Calculated properties

## TiSiGe (P2/c, #13), -4.5% biaxial strain in the (010) plane
GGA-PBEsol results
computed band gap: 0.00 eV

## Ag3AuHg2O8 (P-1)
HSE06 results
computed band gap: 1.97 eV

## SiCl3 (R-3)
rev-vdW-DF2 results
computed band gap: 4.96 eV

## Ni2Pd2Au3In2 (P1, #1), Cm order
HSE06 results
computed band gap: 0.00 eV

## RuAl2 (Fm-3m)
SCAN+rVV10 results
computed band gap: 0.00 eV
observed: RuAl2 (Fddd): band gap = 0.3 eV (polycrystal, 95% dense, Arrhenius fit of resistivity above 500 K)

## V6RhGa (Pm-3)
GGA-PBEsol results
computed band gap: 0.00 eV

## Bi2Si2O7 (C2/m, #12), +1% biaxial strain in the (001) plane, other dimensions held
HSE06 results
computed band gap: 3.45 eV

## Co6Al (R-3), at 1.5 GPa
GGA-PBEsol results
computed band gap: 0.00 eV

## Cd8S3O2SeTe2 (Pmm2, #25)
r²SCAN results
computed band gap: 0.00 eV

## EuAg4Sn (F-43m, #216)
PBEsol+SOC results
computed band gap: 0.00 eV

## ZrSeTe (P-1, #2)
rev-vdW-DF2 results
computed band gap: 0.00 eV

## Cr2Ir2Co2GaSi (P-4m2)
LDA results
computed band gap: 0.00 eV